EuNi5In (R-3m): theory against experiment

### Volume
| source | value | notes |
|---|---|---|
| lab | 14.70 Å³/atom | 293 K, diffraction |
| r²SCAN | 14.47 Å³/atom | calculated |